Calculated properties

Within DFT-r2SCAN, ScCo2C (space group P6222) (-1.2% uniaxial strain along [1-100]) is found to have a density of electronic states g(E) within roughly 0.4 eV on either side of the Fermi level of 0.816 states/eV per atom, an energy difference ΔE with respect to the unstrained lattice of 1.176 meV per atom and a uniaxial stress (+ tensile, − compressive) of -2.904 GPa. Within DFT-r2SCAN, PbSi7C3Ge5 (space group R3m, #160) (under an applied pressure of 12 GPa) is found to have a density of electronic states g(E) within roughly 0.4 eV on either side of the Fermi level of 0.104 states/eV per atom. Within WC, Ir2CoPt intermetallic (space group P4mm, #99) (parallel spin alignment) is found to have a density of electronic states g(E) within roughly 0.4 eV on either side of the Fermi level of 1.169 states/eV per atom, a near-EF spin polarization of -14.15 % and a maximum atom-resolved spin moment of 1.461 μB. Within LDA (VWN), InCuO (indium copper oxide) (space group R-3m, #166) (remark: doubtful: the average over energy may be far from the value at the Fermi level itself, and can even change the other way) is found to have a density of electronic states g(E) within roughly 0.4 eV on either side of the Fermi level of 0.247 states/eV per atom. Within DFT-r2SCAN, Nb11Mo intermetallic (space group Immm, #71) (in the V11Mo lattice) is found to have a density of electronic states g(E) within roughly 0.4 eV on either side of the Fermi level of 0.853 states/eV per atom. Within r2SCAN+D3(BJ), 4H(b)-TaSe2 (uniaxial strain ε = -2.4% along [11-20]) is found to have a density of electronic states g(E) within roughly 0.4 eV on either side of the Fermi level of 0.520 states/eV per atom, an energy difference ΔE with respect to the unstrained lattice of 6.221 meV per atom and a uniaxial stress (+ tensile, − compressive) of -3.636 GPa. Fe6C3N2 (space group R-3m) was studied in vdW-DF-cx, where its density of electronic states g(E) within roughly 0.4 eV on either side of the Fermi level equals 0.862 states/eV per atom. CuFeO2 (copper iron oxide) (space group C2/m, #12) was studied in vdW-DF-cx, where its density of electronic states g(E) within roughly 0.4 eV on either side of the Fermi level equals 0.667 states/eV per atom and its maximum atom-resolved spin moment equals 3.459 μB. As measured, it has an ordered moment of 4.17 μB (for Fe, 4 K, neutron powder diffraction). Zr2CrMnCo2 intermetallic (space group Cmcm, #63) was studied in HISS (remark: doubtful: it relaxed to a cell whose proportions differ from the given one's by over 8%), where its density of electronic states g(E) within roughly 0.4 eV on either side of the Fermi level equals 0.488 states/eV per atom, its near-EF spin polarization equals -1.40 % and its maximum atom-resolved spin moment equals 4.252 μB. Within DFT-HSE06, Y3Ag2Al7 intermetallic (space group R-3m, #166) is found to have a density of electronic states g(E) within roughly 0.4 eV on either side of the Fermi level of 0.293 states/eV per atom. Within r2SCAN+rVV10, Mg4Co8Al3Si (space group Pm-3m) (remark: doubtful) is found to have a density of electronic states g(E) within roughly 0.4 eV on either side of the Fermi level of 0.462 states/eV per atom. Ti8MoWNi6 (space group I4/mmm) was studied in DFT-r2SCAN, where its density of electronic states g(E) within roughly 0.4 eV on either side of the Fermi level equals 1.147 states/eV per atom. Cr2CdC (chromium cadmium carbide) (space group Cm, #8) (120° spiral spin structure) was studied in rVV10, where its density of electronic states g(E) within roughly 0.4 eV on either side of the Fermi level equals 0.893 states/eV per atom. Within r2SCAN+SOC, RuPd3Ir2Si3 (ruthenium palladium iridium silicide) (space group Cm, #8) is found to have a density of electronic states g(E) within roughly 0.4 eV on either side of the Fermi level of 0.629 states/eV per atom and an E − E(Amm2 ordering) of 1.497 meV per atom. PtSnZrSe3Te3 (space group Cm, #8) was studied in SG4, where its density of electronic states g(E) within roughly 0.4 eV on either side of the Fermi level equals 0.254 states/eV per atom. Within rVV10, HfTi4S10 (space group P-3m1) (-1.5% biaxial strain in the (0001) plane) is found to have a density of electronic states g(E) within roughly 0.4 eV on either side of the Fermi level of 0.217 states/eV per atom. HfZr2Pd4As4 (space group Pm) (+0.75% uniaxial strain along [001]) was studied in mBEEF (remark: doubtful: the average over energy may be far from the value at the Fermi level itself, and can even change the other way), where its density of electronic states g(E) within roughly 0.4 eV on either side of the Fermi level equals 0.208 states/eV per atom. CrZn12 intermetallic (space group Im-3, #204) was studied in DFT-PBEsol (remark: not the ground state), where its density of electronic states g(E) within roughly 0.4 eV on either side of the Fermi level equals 0.419 states/eV per atom, its near-EF spin polarization equals -1.88 % and its maximum atom-resolved spin moment equals 2.302 μB. PdSbSe (space group P213, #198) was studied in DFT (LDA), where its density of electronic states g(E) within roughly 0.4 eV on either side of the Fermi level equals 0.421 states/eV per atom. AsS2 (space group P42nm, #102) was studied in optB88-vdW, where its density of electronic states g(E) within roughly 0.4 eV on either side of the Fermi level equals 0.235 states/eV per atom. Rh2Au4In7Sn intermetallic (space group Pm, #6) was studied in DFT-r2SCAN, where its density of electronic states g(E) within roughly 0.4 eV on either side of the Fermi level equals 0.371 states/eV per atom. Within DFT-HSE06, NaFeH3 (sodium iron hydride) (space group P63/mmc, #194) (parallel spin alignment) is found to have a density of electronic states g(E) within roughly 0.4 eV on either side of the Fermi level of 0.221 states/eV per atom and a near-EF spin polarization of -42.90 %. Sc3As2Se (space group P63/mmc, #194) (uniaxial strain ε = +1.5% along [0001]) was studied in mBEEF, where its density of electronic states g(E) within roughly 0.4 eV on either side of the Fermi level equals 0.329 states/eV per atom. Within DFT-PBEsol, La3VSb5 (lanthanum vanadium antimonide) (space group P63/mcm, #193) (remark: doubtful) is found to have a density of electronic states g(E) within roughly 0.4 eV on either side of the Fermi level of 0.612 states/eV per atom.